| crystal | symmetry | functional | remark | computed band gap [eV] | expt. |
|---|---|---|---|---|---|
| Cs3CrF7 | Pbam, #55 | hybrid DFT (HSE06) | - | 2.60 | - |
| K2NaNpO4 | P2/m | hybrid DFT (HSE06) | - | 3.31 | - |
| Sc3CuAl2 | P4/mmm, #123 | DFT (r2SCAN) | - | 0.00 | - |
| La2CuRhO6 | R-3, #148 | hybrid DFT (HSE06) | - | 0.84 | - |
| RbK2UBr6 | R3, #146 | hybrid DFT (HSE06) | - | 3.11 | - |
| CsRb2ScI6 | R3, #146 | r2SCAN+rVV10 | - | 2.98 | - |
| BaTa2O6 | P-31m, #162 | GW (G0W0 from r2SCAN) | - | 6.65 | BaTa2O6 (orthorhombic): band gap = 4.1 eV |
| beta-TeI | C2/m, #12 | hybrid DFT (HSE06) | - | 1.33 | band gap = 0.78 eV (β, single crystal, thermal gap from conductivity, electrical conductivity vs temperature) |
| Li3LaPu2S6 | C2/m | hybrid DFT (HSE06) | - | 2.45 | - |
| Cs2CdNp2S6 | C2/m, #12 | hybrid DFT (HSE06) | - | 2.40 | - |
| Fr2Rb3AtO6 | C2/m, #12 | hybrid DFT (HSE06) | - | 2.46 | - |
| Ba3MgGe2O8 | P-3m1, #164 | hybrid DFT (HSE06) | - | 5.83 | - |
| Ba2NdNbO6 | Fm-3m, #225 | hybrid DFT (HSE06) | 4f levels left out | 4.45 | Ba2NdNbO6 (C2/m): band gap = 3.9 eV (nanostructure, UV-visible absorption) |
| SnS2 | R-3m | hybrid DFT (HSE06) | - | 2.31 | SnS2 (P-3m1): band gap = 2.2 eV (n-type) |
| K3Tl2InO6 | C2/m | hybrid DFT (HSE06) | - | 2.43 | - |
| MgNiMnO(PO4)2 | Pnma | hybrid DFT (HSE06) | - | 2.22 | - |
| Sr4NpN5 | I4 | hybrid DFT (HSE06) | - | 2.30 | - |
| C20H32O2Si4 | P-1 | hybrid DFT (HSE06) | - | 4.89 | - |
| Fr4ZnAs2 | R-3m, #166 | hybrid DFT (HSE06) | - | 0.87 | - |
| Rb3NpO4(OH)2·H2O | P2_1/c, #14 | hybrid DFT (HSE06) | - | 3.68 | - |
| BaSr3Cu8(BO3)8 | P222, #16 | hybrid DFT (HSE06) | - | 3.84 | - |
| GdTeBr | Pmmn | hybrid DFT (HSE06) | - | 2.08 | - |
| Rb2KAsO4 | I-42m | hybrid DFT (HSE06) | - | 4.78 | - |
| CrFe | Cmme, #67 | DFT (r2SCAN) | - | 0.00 | - |
| TiNbMoAl | F-43m | hybrid DFT (HSE06) | - | 0.00 | - |
| Ba2AlSn2F11 | P32 | DFT (r2SCAN) | - | 4.61 | - |
| Cu6GaSi | P-6m2, #187 | DFT (r2SCAN) | - | 0.00 | - |
| YbAtF | P4/nmm, #129 | hybrid DFT (HSE06) | - | 2.63 | - |
| WBrCl3 | P-1, #2 | r2SCAN+U+rVV10 | - | 1.18 | - |
| FrNa4I5 | C2/m, #12 | r2SCAN+rVV10 | - | 3.93 | - |
| KSrTiBr6 | Cc, #9 | hybrid DFT (HSE06) | - | 2.64 | - |
| CuMg5O6 | C2/m, #12 | hybrid DFT (HSE06) | - | 3.63 | - |